[rev-vdW-DF2] In4TeSeS2 [Pm]: ΔHf = -0.47 eV per atom
[PBEsol] TaSiC2 [P3m1], substitutional Ga on the Si site, 1 in 9: energy of substitution = 0.80 eV
[WC] Fe2As [P4/nmm], (100) surface, 5.4 Å film: density of electronic states g(E) within roughly 0.2 eV on either side of the Fermi level = 1.013 states/eV per atom, spin polarisation of the electronic states near the Fermi level = -43.04 %, largest atomic spin magnetic moment = 2.374 μ_B
[RPBE] GaAl2N3 [P3m1], substitutional Cd on the Ga site, 1 in 4 (remark: doubtful): net spin magnetization integrated over the cell = 1 μ_B
[PBE0@PBE] SnGeO4 (100) surface [Cmmm], 9.8 Å film: calculated band gap Eg = 2.67 eV
[r²SCAN] Ti4Si3Ge [P2/m], neutral Ti-on-Si antisite (site 2 of 3), 32-atom cell, from the pure elements (remark: doubtful: it includes the strain energy of another functional's geometry): defect formation enthalpy ΔHf = 0.68 eV
[PBE+D3(BJ)] SbAsI6 [R3]: V/N = 38.2 Å^3/atom
[PBE] ZnO [F-43m], neutral O vacancy, 32-atom cell, O-rich: defect formation enthalpy ΔHf = 3.68 eV
[PBEsol] Fe4Co [I4/mmm], (001) surface, 14.1 Å film (remark: doubtful): extent of the slab's atomic coordinates along the surface normal = 12.64 angstrom
[PBEsol] K5Cl3Br2 [Immm]: electron effective mass = 0.41 m_e
[PBEsol] YFeCoB2 [I-4m2]: density of electronic states g(E) within roughly 0.4 eV on either side of the Fermi level = 0.510 states/eV per atom, ΔH_mix relative to YCo2B2 (I4/mmm) and YFe2B2 (I4/mmm) = -14.08 meV per atom
[PBEsol] In3PAsSb (100) surface [Imm2], 10.9 Å film: E_surf = 0.52 J/m^2
[r²SCAN] titanium orthosilicate [C2]: calculated max. energy gap near EF = 4.407 eV, calculated HOMO-LUMO energy gap ΔEHL = 4.407 eV
[PBE] Pd2GeSi [Pmn21], (100) surface, 3.5 Å film (remark: doubtful: it includes the strain energy of another functional's geometry): E_surf = 1.24 J/m^2
[PBE] tungsten mononitride [P63mc]: V/N = 11.9 Å^3/atom; vs experimental value: WN (P-6m2): volume = 10.23 Å³/atom (diffraction)
[AM05] boron subphosphide [R-3m], neutral B self-interstitial, 28-atom cell, P-rich (remark: doubtful: it includes the strain energy of another functional's geometry): defect formation enthalpy ΔHf = 5.16 eV
[SevenNet-0+D3(BJ) (machine-learned potential)] LaSi2TaO8 [I-4m2]: V/N = 11.9 Å^3/atom
[PBE0@PBE] Cd3HgZnTe5 (010) surface [Cm], 6.8 Å film: electron affinity χ = 3.18 eV
[PBEsol] rutile (titanium dioxide), (100) surface plane, 11.5 Å film: E_surf = 0.85 J/m^2; vs experimental value: TiO2 (rutile, P42/mnm): mean surface energy = 2.2 J/m² (calorimetry)
[PBE0@PBE] CaTe2 [Pa-3]: calculated band gap Eg = 3.36 eV
[LDA] Ti4InAlC2 [P-6m2]: cell parameter a = 3.050 angstrom, lattice parameter c = 13.69 angstrom
[PBEsol] theta-aluminum oxide (110) surface, 8.5 Å film: avg. NN distance rNN = 1.767 angstrom, extent of the slab's atomic coordinates along the surface normal = 7.839 angstrom, closest atom–atom distance = 1.726 angstrom
[WC] InLiO (110) surface [P4/mmm], 10.4 Å film (remark: doubtful: it includes the strain energy of another functional's geometry): E_surf = 0.44 J/m^2
[LDA] Si8Ge7C [F-43m]: density of electronic states g(E) within roughly 0.4 eV on either side of the Fermi level = 0.090 states/eV per atom